crystal & space group & system & functional & remark & result & experiment \\
\hline
Cu2ZnI4 & I-42m & +1% uniaxial strain along [100] & DFT-PBEsol & - & calculated band-gap energy 1.66 eV & Cu2ZnI4 (I-42m): band gap 3.1 eV (film, optical absorption) \\
tetragonal Ca8CdPd3 & P422 & - & MACE-MPA-0 (machine-learned potential) & - & minimum optical phonon frequency ω_min at the Γ point (imaginary modes negative) 13.72 cm⁻¹ & - \\
trigonal Sb5AlN3P3 & P3m1 & - & LAK & doubtful: it includes the strain energy of another functional's geometry & formation energy from the elements 0.23 eV per atom & - \\
orthorhombic Ti3Pt2PdIn2Al & Amm2 & - & SevenNet-l3i5 (machine-learned potential) & without LO-TO splitting & highest optical phonon frequency at Γ 322 cm⁻¹ & - \\